Compound	Symmetry	Case	Functional	Result	experiment
tetragonal CsNi12N4	P4/mmm	-	DFT-r2SCAN	shear modulus 24 GPa; tensile modulus 63 GPa	-
orthorhombic Ag2S3	Fdd2	neutral Ag vacancy, Ag-rich	r2SCAN+rVV10	defect formation energy -0.17 eV	-
AuWSbO6	C2/c	-	r2SCAN+U	shear modulus 32 GPa; tensile modulus 87 GPa	-
Cs2Zn3Sn2S8	C2	-	DFT-r2SCAN	formation energy from the elements -0.89 eV/atom	-
orthorhombic CuAu2TaTe4	I222	H interstitial	the study of a defect (r2SCAN+rVV10, against HSE06's band edges)	energy of formation of the defect with the Fermi energy at the gap centre, in the growth limit that favours it 1.41 eV	-
orthorhombic ScAlTe3	Cmc21	-	G0W0@r2SCAN (with r2SCAN's spin-orbit coupling added)	calculated minimum direct band gap (G0W0+SOC) 1.71 eV; calculated energy of the minimum direct gap above Eg in G₀W₀ with SO coupling 0.00 eV	-
cubic CeCu3Al4O12	Im-3	-	DFT-r2SCAN	cell volume per atom 9.1 Å3/atom	-
tetragonal HfSiO4	I41/amd	-	DFT-PBEsol	net magnetic moment μ 0.00 μB per atom	-
Sr2Nb2O5N	P4/nbm	-	DFT-r2SCAN	bulk elastic modulus 183 GPa	-
tetragonal RuSi	P4/nmm	-	DFT-HSE06	calculated band-gap energy 0.00 eV	RuSi (P213): band gap 0.31 eV (activated resistivity)
monoclinic SrNi2In2	C2/m	-	DFT-r2SCAN	formation energy from the elements -0.29 eV/atom	-
rhombohedral TiMoC2	R-3m	-	DFT-PBEsol	formation energy from the elements -0.57 eV/atom	-
monoclinic W3SbSe5	Cm	-	r2SCAN+rVV10	calculated density 9.28 g/cc; E_hull (compound itself excluded from the hull) 128 meV/atom; atomisation energy per atom 4.99 eV/atom; N(EF) 0.11 per eV per atom	-
orthorhombic HgGaS2Cl	Pca21	-	DFT-HSE06	calculated band-gap energy 2.78 eV	-
tetragonal SrCaBe(SO4)F4	I-4m2	-	r2SCAN+rVV10	net magnetic moment μ 0.00 μB per atom	-
orthorhombic Y5Rh4 (120)	Pnma	-	DFT-r2SCAN	surface energy 1.25 J m-2	-
monoclinic Ca7Mn16BeAs16	Pm	-	DFT-r2SCAN	cell volume per atom 21.0 Å3/atom	-
tetragonal LaRhPO	P4/nmm	-	DFT-r2SCAN	formation energy from the elements -2.27 eV/atom	-
Co3O4	Fd-3m	-	r2SCAN+U	net magnetic moment μ 0.00 μB per atom	-
CsTa13GaBi4	P4mm	(001) surface	DFT-r2SCAN	surface energy 0.22 J m-2	-
orthorhombic Zr3Sb	Cmcm	-	DFT-r2SCAN	bulk elastic modulus 102 GPa	-
PbZr2N2	P4/nmm	-	DFT-r2SCAN	formation energy from the elements -1.38 eV/atom	-
orthorhombic ZrFeAl	Imma	-	DFT-r2SCAN	calculated density 5.95 g/cc; E_hull (compound itself excluded from the hull) 6 meV/atom; atomisation energy per atom 5.05 eV/atom; N(EF) 0.55 per eV per atom	-
orthorhombic In2Mo3O12	-	-	DFT-r2SCAN	crystal elongation from the Wulff construction 1.06; degree of flatness of the equilibrium particle shape 1.24; percentage of total facet area from the dominant form in the equilibrium morphology 37 %; surface energy weighted by Wulff facet area fractions 0.52 J m-2; formation energy of a 5 nm nanoparticle -1.962 eV/atom; Wulff shape sphericity Ψ 0.89	-